Computed values

- α-MoSi2 (space group No. 139): DFT (PBE) E_f -0.49 eV/atom [experiment: formation enthalpy -132 kJ/mol (298 K, Knudsen effusion)]
- NbMo3S8 (space group No. 187): PBE+D3(BJ) E_f -1.05 eV/atom